Calculated properties

formula; symmetry; functional; remark; energy of formation [eV per atom]; measured
Hf2S6Ti; R-3; HSE06+D3(BJ); -; -1.75; -
Nb2WVC4; Cm; PET-OMat-S (machine-learned potential); -; -0.16; -
AgAl7; P4/mmm; PET-OMAD-S (machine-learned potential); -; 0.01; -
AgIrLa2; R3m; vdW-DF; -; -0.58; -
In2IrSr; Cmcm; PBEsol; -; -0.41; -
AuSn; Pnma; r2SCAN; -; -0.10; AuSn (P63/mmc): formation enthalpy -30.5 kJ/mol (at 273 K, by metal solution calorimetry)
InLiSeSnTe3; P1; PBEsol; -; -0.42; -
GePdSe4; P2/m; HSE06+D3(BJ); -; -0.27; -
C2HfTa; Pmmn; LDA; doubtful: it includes the strain energy of another functional's geometry; -0.93; -
CHf2N2Ta; I4mm; vdW-DF3-opt1; -; -1.48; -
ordered Cd0.75Zn0.25O; R3m; r2SCAN; -; -1.24; -
Mg2O4Zr; C2/m; SCAN+rVV10; doubtful: it includes the strain energy of another functional's geometry; -3.33; -
H6Rb2Sn; P-3m1; OFR2; -; -0.07; -
Ti2Mn2Al3Ga; I4mm; MACE-MPA-0 (machine-learned potential); -; -0.35; -
Al3Cu2NiZr3; P-62m; HSE06; -; -0.56; -
AsBeGeP; I2_12_12_1; PBEsol; -; -0.21; -